Calculated properties

We ran r2SCAN+rVV10 on hydrohalite (NaCl·2H$_{2}$O) and found that its volume per atom is 11.4 Å³ per atom. Experiment gives it a volume of 11.84 Å³/atom (150 K, diffraction).
We ran r²SCAN on the Er-Cu-Ga compound Er2CuGa3 (P3m1) and found that its elongation of the crystal's equilibrium form is 1, its flatness of the equilibrium crystal shape is 1.186, its proportion of the equilibrium particle surface occupied by the dominant facet type is 32 %, its average surface energy of the equilibrium crystal shape is 1.40 J m⁻², its E$_{f}$ of a 5 nm nanoparticle is -0.468 eV per atom and its Wulff crystal sphericity is 0.95.
When ZnSr$_{2}$P$_{2}$ (Ibam) is calculated with the study of doping limits (r2SCAN, against HSE06's band edges), the p-type dopability limit above the valence band edge is -0.09 eV and the depth of the n-type pinning level below the bottom of the conduction band is 0.28 eV.
When In$_{2}$ScS$_{4}$ (Imma) is calculated with r2SCAN+rVV10, the magnetization M is 0.00 μB per atom.